Task: estimate the DFT (LDA) result for NaInI4 (P3m1).
Answer: stiffness matrix element C33 33.29 GPa and stiffness matrix element C44 9.76 GPa

Task: estimate the DFT (LDA) result for high-pressure rhombohedral KO<sub>3</sub>Cl.
Answer: stiffness matrix element C33 25.59 GPa, stiffness matrix element C44 19.25 GPa, Poisson's ratio ν<sub>H</sub> in the Hill approximation 0.254, longitudinal sound speed in the polycrystalline material 4.247 km s⁻¹, transverse wave speed c<sub>T</sub> in a polycrystalline solid 2.438 km s⁻¹ and Debye temperature from elastic constants 329.3 K

Q: What does DFT-PBEsol give for GaInN<sub>2</sub> (P3m1)?
A: The stiffness matrix element C33 is 309.5 GPa, the stiffness matrix element C44 is 59.83 GPa, the Poisson's ratio ν<sub>H</sub> in the Hill approximation is 0.299, the empirical-model Hv is 10.76 GPa, the longitudinal sound speed in the polycrystalline material is 6.142 km s⁻¹ and the transverse wave speed c<sub>T</sub> in a polycrystalline solid is 3.290 km s⁻¹.

Task: estimate the optB88-vdW result for 1T-PtSe<sub>2</sub>.
Answer: stiffness matrix element C33 33.18 GPa and stiffness matrix element C44 24.73 GPa
Experimentally, PtSe2 (layered, P-3m1) has a C33 of 31.8 GPa (film, low-frequency Raman and coherent phonon spectroscopy).

Task: estimate the DFT-r2SCAN result for S (P3<sub>2</sub>21) (remark: doubtful: it relaxed to a cell whose proportions differ from the given one's by over 8%).
Answer: stiffness matrix element C33 120.9 GPa, stiffness matrix element C44 4.26 GPa and Poisson's ratio ν<sub>H</sub> in the Hill approximation 0.269
Measurements on S (amorphous, glassy) find a Poisson's ratio of 0.379 (273 K).

Q: What does DFT-PBE give for Al<sub>3</sub>PAs<sub>2</sub> (P3m1) (in the Ga<sub>3</sub>PAs<sub>2</sub> lattice)?
A: The stiffness matrix element C33 is 142.8 GPa, the stiffness matrix element C44 is 37.18 GPa, the Poisson's ratio ν<sub>H</sub> in the Hill approximation is 0.251, the longitudinal sound speed in the polycrystalline material is 6.302 km s⁻¹, the transverse wave speed c<sub>T</sub> in a polycrystalline solid is 3.633 km s⁻¹ and the Debye temperature from elastic constants is 423.9 K.

Task: estimate the DFT (LDA) result for anti-Ruddlesden-Popper Ca4Sb2O (I4/mmm).
Answer: stiffness matrix element C33 104.1 GPa, stiffness matrix element C44 31.62 GPa, Poisson's ratio ν<sub>H</sub> in the Hill approximation 0.221, longitudinal sound speed in the polycrystalline material 5.118 km s⁻¹, transverse wave speed c<sub>T</sub> in a polycrystalline solid 3.063 km s⁻¹ and Debye temperature from elastic constants 349.5 K

Task: estimate the DFT-PBE result for GaTlZnO<sub>4</sub> (R3m) (in the ZnTlAlO<sub>4</sub> lattice).
Answer: stiffness matrix element C33 250.5 GPa, stiffness matrix element C44 45.39 GPa, Poisson's ratio ν<sub>H</sub> in the Hill approximation 0.378, longitudinal sound speed in the polycrystalline material 5.442 km s⁻¹, transverse wave speed c<sub>T</sub> in a polycrystalline solid 2.412 km s⁻¹ and Debye temperature from elastic constants 352.0 K

Task: estimate the DFT (LDA) result for WCs<sub>4</sub>TeO<sub>6</sub> (P3).
Answer: stiffness matrix element C33 36.92 GPa, stiffness matrix element C44 3.10 GPa, Poisson's ratio ν<sub>H</sub> in the Hill approximation 0.404, longitudinal sound speed in the polycrystalline material 2.551 km s⁻¹, transverse wave speed c<sub>T</sub> in a polycrystalline solid 1.025 km s⁻¹ and Debye temperature from elastic constants 118.2 K

Q: What does DFT-PBEsol give for GaAlP<sub>2</sub> (P3m1)?
A: The stiffness matrix element C33 is 180.5 GPa and the stiffness matrix element C44 is 38.47 GPa.

Q: What does r²SCAN+SOC give for CuAu-type BiNa?
A: The stiffness matrix element C33 is 51.06 GPa, the stiffness matrix element C44 is 10.47 GPa, the Poisson's ratio ν<sub>H</sub> in the Hill approximation is 0.312, the longitudinal sound speed in the polycrystalline material is 2.587 km s⁻¹, the transverse wave speed c<sub>T</sub> in a polycrystalline solid is 1.351 km s⁻¹ and the Debye temperature from elastic constants is 147.0 K.
In the lab, it shows a Debye temperature of 140 K (tetragonal, calorimetric, low-temperature heat capacity).

Task: estimate the DFT-PBEsol result for AlGaAg<sub>2</sub>O<sub>4</sub> (P-3m1).
Answer: stiffness matrix element C33 466.7 GPa, stiffness matrix element C44 17.32 GPa and Poisson's ratio ν<sub>H</sub> in the Hill approximation 0.346

Task: estimate the PBE+D3(BJ) result for Bi2Te2ClI (P3m1).
Answer: stiffness matrix element C33 26.44 GPa, stiffness matrix element C44 11.46 GPa and Poisson's ratio ν<sub>H</sub> in the Hill approximation 0.268

Q: What does DFT-r2SCAN give for hexagonal La<sub>2</sub>O<sub>3</sub> (P-3m1)?
A: The stiffness matrix element C33 is 135.2 GPa, the stiffness matrix element C44 is 62.08 GPa, the Poisson's ratio ν<sub>H</sub> in the Hill approximation is 0.355, the longitudinal sound speed in the polycrystalline material is 5.157 km s⁻¹, the transverse wave speed c<sub>T</sub> in a polycrystalline solid is 2.447 km s⁻¹ and the Debye temperature from elastic constants is 322.8 K.
In the lab, it shows a Debye temperature of 433 K.

Task: estimate the PBE+D3(BJ) result for Ga<sub>2</sub>TeSe (P-6m2).
Answer: stiffness matrix element C33 37.83 GPa and stiffness matrix element C44 9.71 GPa

Task: estimate the DFT-PBEsol result for ZnSiN<sub>2</sub> (R-3m).
Answer: stiffness matrix element C33 501.9 GPa, stiffness matrix element C44 70.75 GPa, Poisson's ratio ν<sub>H</sub> in the Hill approximation 0.280, longitudinal sound speed in the polycrystalline material 8.527 km s⁻¹, transverse wave speed c<sub>T</sub> in a polycrystalline solid 4.716 km s⁻¹ and Debye temperature from elastic constants 764.6 K

Task: estimate the DFT-PBEsol result for Ca<sub>2</sub>RbCsI<sub>6</sub> (P4/mmm).
Answer: stiffness matrix element C33 38.36 GPa and stiffness matrix element C44 5.33 GPa

Task: estimate the DFT (LDA) result for wurtzite AlP.
Answer: stiffness matrix element C33 178.6 GPa, stiffness matrix element C44 36.92 GPa, Poisson's ratio ν<sub>H</sub> in the Hill approximation 0.284, empirical-model Hv 6.869 GPa, longitudinal sound speed in the polycrystalline material 7.938 km s⁻¹ and transverse wave speed c<sub>T</sub> in a polycrystalline solid 4.358 km s⁻¹
Experiment gives AlP (F-43m) a microindentation hardness of 5.5 GPa.

Q: What does DFT-PBEsol give for Ag<sub>3</sub>Na<sub>3</sub>O<sub>2</sub>I<sub>2</sub> (P-4m2)?
A: The stiffness matrix element C33 is 75.80 GPa and the stiffness matrix element C44 is 16.18 GPa.

Q: What does rev-vdW-DF2 give for h-BN?
A: The stiffness matrix element C33 is 34.56 GPa, the stiffness matrix element C44 is 3.62 GPa and the Poisson's ratio ν<sub>H</sub> in the Hill approximation is 0.224.
As measured, it has a C33 of 32 GPa (hexagonal), a C44 of 6.2 GPa (hexagonal, Raman spectroscopy) and a Poisson's ratio of 0.3 (hexagonal (h-BN)).

Q: What does DFT-PBE give for TaMoC2 (P4/mmm)?
A: The stiffness matrix element C33 is 672.6 GPa and the stiffness matrix element C44 is 154.9 GPa.

Q: What does DFT-PBEsol give for Cd<sub>2</sub>ZnS<sub>2</sub>Se (P3m1)?
A: The stiffness matrix element C33 is 106.6 GPa, the stiffness matrix element C44 is 17.53 GPa, the Poisson's ratio ν<sub>H</sub> in the Hill approximation is 0.353, the longitudinal sound speed in the polycrystalline material is 4.242 km s⁻¹, the transverse wave speed c<sub>T</sub> in a polycrystalline solid is 2.021 km s⁻¹ and the Debye temperature from elastic constants is 235.2 K.

Task: estimate the DFT-PBEsol result for Al<sub>3</sub>N<sub>2</sub>As (P3m1).
Answer: stiffness matrix element C33 267.1 GPa and stiffness matrix element C44 22.97 GPa

Task: estimate the DFT-PBEsol result for PbGe<sub>11</sub> (P3m1).
Answer: stiffness matrix element C33 131.1 GPa, stiffness matrix element C44 30.19 GPa, Poisson's ratio ν<sub>H</sub> in the Hill approximation 0.258, longitudinal sound speed in the polycrystalline material 4.337 km s⁻¹, transverse wave speed c<sub>T</sub> in a polycrystalline solid 2.476 km s⁻¹ and Debye temperature from elastic constants 283.4 K

Q: What does DFT-PBEsol give for t-ZrO<sub>2</sub>?
A: The stiffness matrix element C33 is 311.5 GPa, the stiffness matrix element C44 is 34.17 GPa, the Poisson's ratio ν<sub>H</sub> in the Hill approximation is 0.322, the longitudinal sound speed in the polycrystalline material is 6.905 km s⁻¹, the transverse wave speed c<sub>T</sub> in a polycrystalline solid is 3.536 km s⁻¹ and the Debye temperature from elastic constants is 528.7 K.
As measured, it has a Poisson's ratio of 0.32 (tetragonal, ceramic). As measured, ZrO2 (phase not stated) has a longitudinal speed of sound of 7020 m/s, or 7.02 km/s (ceramic, sample density 5.70 g/cm3) and a transverse speed of sound of 3660 m/s (ceramic, sample density 5.70 g/cm3).

Q: What does DFT-PBEsol give for Zn3S2Se (I-4m2)?
A: The stiffness matrix element C33 is 99.87 GPa, the stiffness matrix element C44 is 44.55 GPa, the Poisson's ratio ν<sub>H</sub> in the Hill approximation is 0.313, the longitudinal sound speed in the polycrystalline material is 5.051 km s⁻¹, the transverse wave speed c<sub>T</sub> in a polycrystalline solid is 2.637 km s⁻¹ and the Debye temperature from elastic constants is 322.6 K.

Task: estimate the DFT (LDA) result for rutile VO<sub>2</sub> (P4<sub>2</sub>/mnm).
Answer: stiffness matrix element C33 456.2 GPa, stiffness matrix element C44 141.7 GPa and Poisson's ratio ν<sub>H</sub> in the Hill approximation 0.307

Task: estimate the DFT-r2SCAN result for HgCdMgSe<sub>3</sub> (P3m1).
Answer: stiffness matrix element C33 79.12 GPa, stiffness matrix element C44 13.15 GPa, Poisson's ratio ν<sub>H</sub> in the Hill approximation 0.364, longitudinal sound speed in the polycrystalline material 3.541 km s⁻¹, transverse wave speed c<sub>T</sub> in a polycrystalline solid 1.639 km s⁻¹ and Debye temperature from elastic constants 180.4 K

Task: estimate the DFT-r2SCAN result for wurtzite CdTe (P6<sub>3</sub>mc).
Answer: stiffness matrix element C33 70.39 GPa, stiffness matrix element C44 11.41 GPa, Poisson's ratio ν<sub>H</sub> in the Hill approximation 0.348, longitudinal sound speed in the polycrystalline material 3.216 km s⁻¹, transverse wave speed c<sub>T</sub> in a polycrystalline solid 1.551 km s⁻¹ and Debye temperature from elastic constants 158.3 K
In experiments on CdTe (F-43m), the Debye temperature is 160 K (calorimetric, limit T to 0 K). In experiments on CdTe (zincblende, F-43m), the Poisson's ratio is 0.41, the longitudinal speed of sound is 3.4 km/s (300 K) and the transverse speed of sound is 1.7 km/s (300 K).

Task: estimate the GFN1-xTB (tight binding) result for SiC<sub>3</sub> (P-4m2).
Answer: stiffness matrix element C33 646.9 GPa, stiffness matrix element C44 278.0 GPa, Poisson's ratio ν<sub>H</sub> in the Hill approximation 0.214, empirical-model Hv 33.48 GPa, longitudinal sound speed in the polycrystalline material 13.71 km s⁻¹ and transverse wave speed c<sub>T</sub> in a polycrystalline solid 8.268 km s⁻¹

Q: What does DFT-PBE give for ZnHgSSe (R3m)?
A: The stiffness matrix element C33 is 96.80 GPa and the stiffness matrix element C44 is 18.20 GPa.

Task: estimate the revPBE result for CdS (P6<sub>3</sub>/mmc).
Answer: stiffness matrix element C33 134.3 GPa and stiffness matrix element C44 7.69 GPa